Calculated properties

| compound | symmetry | case | lab value | theory | remark | result |
|---|---|---|---|---|---|---|
| PtNi2Ti | P4/mmm | +3% biaxial strain in the (001) plane | - | N12-SX | - | mean Fermi velocity 3.836 10⁵ m/s |
| GaHf2C | R3m | at 4 GPa | - | WC | - | mean Fermi velocity 5.802 10⁵ m/s |
| CdPd | Pm-3m | on the lattice of PdIn | - | rSCAN | doubtful | mean Fermi velocity 8.215 10⁵ m/s |
| SnCuAgY | F-43m | on the lattice of YAgCuPb | - | DFT (r2SCAN) | doubtful | mean Fermi velocity 8.607 10⁵ m/s |
| MgAg2Sn | P4/mmm | - | - | HISS | doubtful | mean Fermi velocity 12.14 10⁵ m/s |
| InMnTa2 | P4/mmm | - | - | SCAN | doubtful | mean Fermi velocity 3.798 10⁵ m/s |
| chromium(II) sulfide | P63/mmc | on the lattice of CrSe | - | DFT (r2SCAN) | doubtful | mean Fermi velocity 2.825 10⁵ m/s |
| yttrium bismuthide | Pm-3m | - | - | DFT (r2SCAN) | doubtful | mean Fermi velocity 3.359 10⁵ m/s |
| GaCuPd2 | P4/mmm | -1.6% biaxial strain in the (001) plane | - | DFT (PBEsol) | doubtful | mean Fermi velocity 5.741 10⁵ m/s |
| AlFe2Mn | F-43m | - | - | DFT (LDA) | not the ground state; doubtful | mean Fermi velocity 1.800 10⁵ m/s; spin polarisation near the Fermi level -1.69 % |
| SnAuCu2 | Cmmm | on the lattice of Cu2InSn | - | LAK | doubtful | mean Fermi velocity 8.668 10⁵ m/s |
| SnTi3 | Pm-3m | +1.12% shear strain between [110] and [001] | - | DFT (r2SCAN) | doubtful | mean Fermi velocity 1.894 10⁵ m/s |
| HfTe | P63/mmc | - | - | DFT (PBEsol) | doubtful | mean Fermi velocity 3.816 10⁵ m/s |
| CV2 | P-3m1 | +2% biaxial strain in the (11-20) plane | - | SCAN | - | mean Fermi velocity 2.347 10⁵ m/s |
| InPbTe2 | P4/mmm | - | - | hybrid DFT (HSE06) | doubtful | mean Fermi velocity 7.043 10⁵ m/s |
| InCa2 | I4/mmm | - | - | r2SCAN+rVV10 | - | mean Fermi velocity 6.026 10⁵ m/s |
| NiCo2W | P4/mmm | +2.4% uniaxial strain along [001] | - | BEEF-vdW | - | mean Fermi velocity 2.247 10⁵ m/s; energy relative to the unstrained cell 4.908 meV/atom; uniaxial stress, positive in tension 5.681 GPa |
| AsCu3 | Pm-3m | - | - | DFT (PBEsol) | doubtful | mean Fermi velocity 9.182 10⁵ m/s |
| GaCuSeTe | R3m | - | - | MN12-L | doubtful | mean Fermi velocity 3.779 10⁵ m/s |
| MoTi | Fd-3m | - | - | DFT (r2SCAN) | doubtful | mean Fermi velocity 3.950 10⁵ m/s |
| PtFe3 | P4/mmm | - | - | SCAN | doubtful | mean Fermi velocity 3.051 10⁵ m/s |
| hcp Ru | P63/mmc | - | - | GW (G₀W₀@PBE) | doubtful | mean Fermi velocity 6.767 10⁵ m/s |
| Ni3Al | I4/mmm | - | Ni3Al (L1_2, Pm-3m): shear modulus 77.8 GPa; Ni3Al (cubic L12, Pm-3m): Young's modulus 203.1 GPa (ceramic, 300 K) | DFT (PBEsol) | - | mean Fermi velocity 1.814 10⁵ m/s; shear modulus (Hill average) 77.19 GPa; Young's modulus (Hill average) 205.4 GPa; elastic constant C11 276.6 GPa; elastic constant C12 141.5 GPa; elastic constant C13 188.1 GPa |
| TaZnGa2 | P4/mmm | - | - | hybrid DFT (HSE06) | doubtful | mean Fermi velocity 6.495 10⁵ m/s |